First-principles data

With r2SCAN with spin-orbit coupling, we obtain for FeRhO3 (R3c) a canting angle of 0.39 deg and a net canted moment per magnetic ion of 0.024 μ_B.
With DFT-HSE06, we obtain for SrCdHf<sub>2</sub>O<sub>6</sub> (R3, No. 146) a theoretical direct gap E<sub>g</sub>^dir of 4.51 eV.
Calculations on Na2(OH)I (P21/m) with DFT-PBE yield a cell volume per atom of 24.4 A^3/atom.
With r2SCAN+U, we obtain for Na2Ca3V2F12 (C2/m) an E<sub>form</sub> of -3.56 eV per atom.
With r2SCANh, we obtain for double perovskite Ba<sub>2</sub>ZnMoO<sub>6</sub> a cell volume per atom of 13.2 A^3/atom.
With r2SCAN with independent particles and G0W0's gap, at long wavelengths, we obtain for LaWN<sub>3</sub> (Pna2<sub>1</sub>, No. 33) (gap: G0W0, wavelength: 589, thickness: 500) an independent-particle refractive index in the long-wavelength limit of 3.31 and a long-wavelength birefringence in the independent-particle approximation of 0.337.
Calculations on Rb<sub>2</sub>TlPdCl<sub>5</sub> (Pmma, No. 51) with DFT-r2SCAN yield an E<sub>form</sub> of -1.50 eV per atom.
Calculations on LiCuW<sub>4</sub>O<sub>12</sub> (Immm, No. 71) with DFT-r2SCAN yield a density of 8.02 g/cm^3, an energy relative to competing phases of 57 meV/atom, a cohesive energy of the solid of 6.11 eV per atom and a D(E<sub>F</sub>) of 0.18 per eV per atom.
With r2SCAN+U+rVV10, we obtain for BiMnO<sub>3</sub> (R3m, No. 160) a cell volume per atom of 12.6 A^3/atom.
Calculations on Li<sub>8</sub>N<sub>2</sub>Se (I4<sub>1</sub>md, No. 109) with DFT-r2SCAN yield a magnetization M of 0.00 μ_B/atom.
Calculations on K<sub>2</sub>NiPtF<sub>6</sub> (P4/m, No. 83) with r2SCAN+U yield an E<sub>form</sub> of -2.22 eV per atom.
With r2SCAN+U, we obtain for NiCl<sub>2</sub> (Fd-3m, No. 227) a maximum local magnetic moment of 1.67 μ_B, a spontaneous magnetization of 0.38 T and an energy of the lowest non-ferromagnetic order relative to the ferromagnetic state of 4.1 meV per magnetic atom. In the lab, NiCl2 (R-3m) shows an ordered moment of 2.11 μB (for Ni).
With optB86b-vdW, we obtain for PI<sub>3</sub>·H<sub>2</sub>O (Cm, No. 8) a magnetization M of 0.00 μ_B/atom.
Calculations on CdIn<sub>2</sub>Se<sub>4</sub> (I-42m, No. 121) with r2SCAN+rVV10 yield a density of 5.50 g/cm^3, an energy relative to competing phases of -23 meV/atom and a cohesive energy of the solid of 3.20 eV per atom. Experimentally, CdIn2Se4 (P-42m) has a density of 5.54 g/cm³ (direct experimental density, not x-ray).
Calculations on Tl<sub>2</sub>SnF<sub>6</sub> (P-3m1, No. 164) with DFT-HSE06 yield a theoretical direct gap E<sub>g</sub>^dir of 5.44 eV.
With r2SCAN+rVV10, we obtain for PbZnIn<sub>2</sub>Se<sub>4</sub> (I222, No. 23) a magnetization M of 0.00 μ_B/atom.